Simulation summary

rhombohedral BiKSTe (space group R3m, No. 160), ordering with R3m symmetry, 33% of pairs unlike | HSE06 | volume: 31.9 Å³ per atom
Pt4Mn3Fe (space group I4/mmm) | PBEsol (remark: not the ground state) | volume: 14.0 Å³ per atom
In5Te6 (space group C2/m), -1.5% biaxial strain in the (010) plane | PET-OMAD-S (machine-learned potential) | volume: 29.4 Å³ per atom
orthorhombic Pt₃V₂ (space group Immm, No. 71), P = 4.5 GPa | PBEsol | volume: 13.8 Å³ per atom
lapieite (CuNiS₃Sb) | r2SCAN | volume: 18.7 Å³ per atom
monoclinic Ag₄Co₂Ni₅ (space group Cm, No. 8) | PBEsol | volume: 12.7 Å³ per atom
Cd2Zn3Se3Te2 (space group R3m), at 1 GPa | r2SCAN | volume: 27.0 Å³ per atom
rhombohedral GeI₂La₂ (space group R-3m, No. 166), P = 4 GPa | LDA | volume: 32.0 Å³ per atom [experimental value: GeI2La2 (R-3m) at ambient pressure: volume 37.51 Å³/atom (diffraction)]
tetragonal AgIn₅Ni₃ (space group I-4m2, No. 119) | LDA | volume: 18.1 Å³ per atom
orthorhombic BiEu₂Sb₂ (space group Immm, No. 71) | PBEsol | volume: 29.7 Å³ per atom
Si2HCl5 (space group P21/c), at 0.5 GPa | rVV10 | volume: 24.3 Å³ per atom
orthorhombic AsS₄Sc₅ (space group Immm, No. 71) | SCAN+rVV10 | volume: 18.1 Å³ per atom
CaCoRuGe2 (space group I-4m2), +1.6% uniaxial strain along [001] | PBEsol | volume: 17.0 Å³ per atom
tetragonal Co₆CuTa (space group P4/mmm, No. 123), +3% strain applied along the [001] axis | EAM (force field) | volume: 12.0 Å³ per atom
hexagonal Co₂Ir₃Mo (space group P-6m2, No. 187) | PBEsol | volume: 13.2 Å³ per atom
monoclinic Cd₂O₆WZn (space group P2₁/c, No. 14) | HSE06 | volume: 11.6 Å³ per atom
monoclinic AgCoLa₂ (space group P2₁/m, No. 11) | r2SCAN | volume: 25.4 Å³ per atom
rhombohedral AgSSbSe (space group R3m, No. 160) | r2SCAN | volume: 22.5 Å³ per atom
rock-salt InAs (space group Fm-3m), at 4 GPa | BLYP | volume: 24.2 Å³ per atom [experimental value: InAs (F-43m) at ambient pressure: volume 27.79 Å³/atom (diffraction)]
orthorhombic HfPb (space group Cmcm, No. 63) | LDA | volume: 22.4 Å³ per atom
CdMg3O4 (space group Pmm2) | MACE-MPA-0 (machine-learned potential) | volume: 13.3 Å³ per atom
tetragonal LaPRh (space group I4₁md, No. 109) | HSE06 | volume: 20.3 Å³ per atom
rhombohedral AlLaO₆P₂ (space group R-3m, No. 166) | MACE-MPA-0 (machine-learned potential) | volume: 11.8 Å³ per atom
Na2InGaS4 (space group Amm2) | r2SCAN | volume: 24.7 Å³ per atom
cubic Co₇Pt (space group Fm-3m, No. 225) | PET-OMat-S (machine-learned potential) | volume: 11.6 Å³ per atom
rhombohedral F₆PtRb (space group R-3m, No. 166) | SevenNet-l3i5 (machine-learned potential) | volume: 17.0 Å³ per atom
tetragonal Mn₆N₂SiZn (space group P4/mmm, No. 123) | r2SCAN (remark: doubtful) | volume: 12.3 Å³ per atom
tetragonal Al₅CoNbRu₅ (space group I-4m2, No. 119), P = 12 GPa | r2SCAN+rVV10 | volume: 12.7 Å³ per atom
orthorhombic Ru₆TaTi₅ (space group Cmmm, No. 65) | r2SCAN | volume: 14.7 Å³ per atom
cubic BaO₃Sn (space group Pm-3m, No. 221), P = 12 GPa | LDA | volume: 12.8 Å³ per atom [experimental value: BaO3Sn (Pm-3m) at ambient pressure: volume 13.87 Å³/atom (diffraction)]
monoclinic Cl₄H₂Sn₂ (space group P2₁/c, No. 14) | LDA (remark: doubtful: it relaxed to a cell whose proportions differ from the given one's by over 8%) | volume: 21.4 Å³ per atom
orthorhombic Al₆As₅BP₂ (space group Imm2, No. 44) | PBEsol | volume: 20.8 Å³ per atom